Compound, Symmetry, System, Method, Remark, Result, measured
LaAuGe, P63mc, -, GGA-PBEsol, doubtful, density of states within about 0.2 eV of the Fermi energy 0.270 states/eV per atom, -
tetragonal InPb2AsO6, P4/mmm, -, LDA, -, heat of formation -1.4 eV/atom, -
tetragonal ScMnLa2O6, P4/mmm, at 3 gigapascals, GGA-PBE, doubtful, maximum spin magnetic moment on a single atom 3.464 Bohr magnetons, -
tetragonal Pd3PtSi4, P4mm, -, GGA-PBEsol, -, density of states within about 0.2 eV of the Fermi energy 0.222 states/eV per atom, -
tetragonal AlScLa2O6, P4/mmm, -, GGA-PBE, -, conduction-band effective mass 0.64 m₀, -
alpha-quartz SiO2, P3221, -, GGA-PBE, -, heat of formation -2.6 eV/atom, "formation enthalpy -910.6 kJ/mol (298.15 K, CODATA key value)"
rhombohedral ordered Hf0.5Zr0.5C, R-3m, -, PET-MAD-S 1.6 (machine-learned potential), -, atomic volume 13 Å³/atom, -
tetragonal Ru2CaPbO6, I-42m, -, GGA-PBEsol, doubtful: it includes the strain energy of another functional's geometry, heat of formation -1.4 eV/atom, -
HgGeCl6, -, ultrathin sheet, r²SCAN+rVV10, -, ionisation energy 7.8 eV, -
Li2HfO3, C2/c, -, GGA-PBEsol, -, calculated Eg 4.3 eV, -
orthorhombic NiMnSSe, Pmc21, uniaxial strain ∥ [100]: +1%, LDA, -, atomic volume 17 Å³/atom, -
orthorhombic ordered Zn0.5Hg0.5Se0.5Te0.5, Pmm2, "ε_biax = +1% in the (100) plane, all other strains zero", GGA-PBE, -, energy relative to the unstrained structure 1.749 meV atom⁻¹; average in-plane stress (σxx + σyy)/2 (tensile > 0) 0.976 GPa, -
SbInNi2O6, R3, +3% biaxial strain in the (0001) plane, GGA-PBEsol, -, magnetic moment 0.0 μB/atom, -
GeCrTe3, -, ultrathin sheet, rSCAN, -, magnetic moment 0.6 μB/atom, -
orthorhombic NbTa2Si6, C222, -, r²SCAN, -, density of states within about 0.2 eV of the Fermi energy 0.333 states/eV per atom, -
orthorhombic ordered RuGe0.5Si0.5, Pmc21, -, MACE-MPA-0 (machine-learned potential), -, lowest optical phonon frequency at Γ (imaginary shown as negative) 83.99 cm-1, -